Sn3PbSi2 [Imm2], using the Sn3GeSi2 cell parameters by PET-OMAD-S (machine-learned potential) -> lowest ω_opt(Γ) (< 0 if imaginary) 18.23 cm⁻¹
MgV2O6 [C2/m] by DFT (PBEsol) (remark: doubtful) -> volume per atom 13.2 Å3/atom [experiment: volume 11.28 Å³/atom (diffraction)]
AgAuAl2S4 [I-4] by TM -> volume per atom 20.7 Å3/atom
ScGaF6 [Fm-3m] by DFT (PBEsol) -> Voigt–Reuss–Hill shear modulus 49.27 GPa, VRH Young's modulus 128.1 GPa, elastic tensor component C11 266.1 GPa, elastic tensor component C12 27.50 GPa, elastic tensor component C44 24.60 GPa
TiPt2Se4Te2 [P-3m1], uniaxial strain ∥ [11-20]: -1% by v2-sregTM -> average DOS within approximately ±0.2 eV of the Fermi level 0.352 states/eV per atom, spin polarization near the Fermi level 46.10 %, maximum site-projected spin moment 0.217 μ_B
FrCs2I3Br6 [C2/m] by r2SCAN meta-GGA -> lowest ω_opt(Γ) (< 0 if imaginary) 25.30 cm⁻¹, orientationally averaged electronic relative permittivity εr,∞ 3.544, zero-frequency electronic refractive index (directional average) 1.883
CaZrRhAl [F-43m] by PET-OMat-S (machine-learned potential) (remark: without LO-TO splitting) -> highest-frequency Γ mode without LO–TO splitting 291 cm⁻¹
Hg3STe2 [Cc] by DFT (PBEsol) -> volume per atom 31.1 Å3/atom
Sr3Sc2Ag2O5Se2 [I4/mmm] by MACE-MPA-0 (machine-learned potential) -> Voigt–Reuss–Hill shear modulus 41.46 GPa, VRH Young's modulus 105.6 GPa, elastic tensor component C11 147.1 GPa, elastic tensor component C12 75.84 GPa, elastic tensor component C13 45.61 GPa, elastic tensor component C33 97.64 GPa
InAlS3 [C2/m] by RS-DDH -> theoretical VBM–CBM gap 2.75 eV
CuAlO2 [Pna21] by DFT (PBEsol) -> formation energy -1.90 eV per atom
Ti3MoAl4 [C2/m] by DFT (PBEsol) -> lowest ω_opt(Γ) (< 0 if imaginary) 128.3 cm⁻¹, total EPC strength λ 0.409, electron MFP at 300 K 5.047 nm
dihafnium silicide (Hf2Si) [I4/mcm], uniaxial strain ∥ [110]: +1% by TM -> average DOS within approximately ±0.2 eV of the Fermi level 0.380 states/eV per atom, E(ε) − E(0) 1.359 meV/atom, σ_uniaxial (tensile > 0) 2.476 GPa
Y4ScAlN6 [C2/m] by DFT (PBEsol) -> volume per atom 12.9 Å3/atom
Mg2Hg4Se5S [Cm], +1.5% biaxial strain in (100), no Poisson relaxation by r2SCAN meta-GGA (remark: without LO-TO splitting) -> highest-frequency Γ mode without LO–TO splitting 320 cm⁻¹
MgHg3S4 [C2/m] by SevenNet-l3i5 (machine-learned potential) (remark: without LO-TO splitting) -> highest-frequency Γ mode without LO–TO splitting 327 cm⁻¹